Simulation summary

At the r²SCAN level, AlGaBiInSb4 (space group Ama2) shows a N(E) within ~0.4 eV of EF of 0.195 states/eV per atom and an energy relative to the ordered I-4 structure of -0.951 meV/atom. At the MACE-MPA-0 (machine-learned potential) level, SnGe (space group I-4m2) shows a volume of 23.7 A^3/atom. At the GGA-PBE level, In3N2As (space group P3m1) shows a N(E) within ~0.2 eV of EF of 0.166 states/eV per atom. At the PET-OMat-S+D3(BJ) (machine-learned potential) level, zinc-blende CdTe (space group F-43m) (+1.2% uniaxial strain along [110]) shows an energy difference ΔE with respect to the unstrained lattice of 0.436 meV/atom and a uniaxial stress σ (positive in tension) of 0.352 GPa. At the WC level, a freestanding sheet of TiMoSe3Te shows a N(E) within ~0.2 eV of EF of 0.539 states/eV per atom. At the PET-OMAD-S (machine-learned potential) level, Bi3La2Ba3 (space group P-4m2) shows a formation energy of -0.61 eV/atom. According to GGA-PBE, LuYLa2O6 (space group P3m1) (remark: doubtful) has a harmonic mean of the directional hole effective masses of 1.218 m_e. According to DFT-LDA, a freestanding sheet of GeBiSbTe4 (remark: doubtful) has a conduction band minimum below the vacuum level of 4.29 eV. According to PET-MAD-S 1.6 (machine-learned potential), Sc2InN3 (space group Immm) (at 6 GPa) (remark: without LO-TO splitting) has a highest optical phonon frequency at Γ of 577 1/cm. At the GLLB-SC level, a sheet of PdTe2 (+1% biaxial strain in its plane) shows a theoretical smallest direct gap of 2.024 eV. At the PET-OMAD-S (machine-learned potential) level, wurtzite ZnS (space group P63mc) (+2.4% uniaxial strain along [11-20]) shows an energy difference ΔE with respect to the unstrained lattice of 3.031 meV/atom and a uniaxial stress σ (positive in tension) of 2.096 GPa. According to GGA-PBEsol, monoclinic HfO2 (space group P21/c) (at 9 GPa) has a cell parameter a of 4.966 Å, a unit cell dimension b of 5.152 Å, a length of lattice vector c of 5.081 Å, a crystal density of 10.87 g/cm^3, an average nearest-neighbour interatomic distance of 2.039 Å and a smallest first-neighbour distance of oxygen of 2.010 Å. When HfO2 (P21/c) is measured, a = 5.116, b = 5.172, c = 5.295 Å (on the paper's own axes). When HfO2 (monoclinic, P21/c) at ambient pressure is measured, the density is 10.3 g/cm³ (powder). At the r²SCAN level, zinc blende ZnTe (+2.4% biaxial strain in the (001) plane) (remark: without LO-TO splitting) shows a highest optical phonon frequency at Γ of 169 1/cm. When unstrained ZnTe (zinc blende, F-43m) is measured, the highest zone-centre phonon is 177 cm⁻¹ (single crystal, 300 K, off-resonance Raman). According to GGA-PBEsol, Sr2MgWO6 (strontium magnesium tungstate) (space group P4/mbm) has a crystal density of 6.338 g/cm^3, an average nearest-neighbour interatomic distance of 2.053 Å, a cell parameter a of 5.533 Å and a length of lattice vector c of 8.206 Å. According to GFN1-xTB (tight binding), AlGa2As3 (space group Imm2) (+1.6% biaxial strain in the (001) plane) has a volume of 23.5 A^3/atom. At the GGA-PBEsol level, Ta3CN2 (space group Amm2) shows a cell parameter a of 5.821 Å, a unit cell dimension b of 8.996 Å, a length of lattice vector c of 5.250 Å, a crystal density of 14.08 g/cm^3, an average nearest-neighbour interatomic distance of 2.081 Å and a smallest first-neighbour distance of nitrogen of 2.034 Å.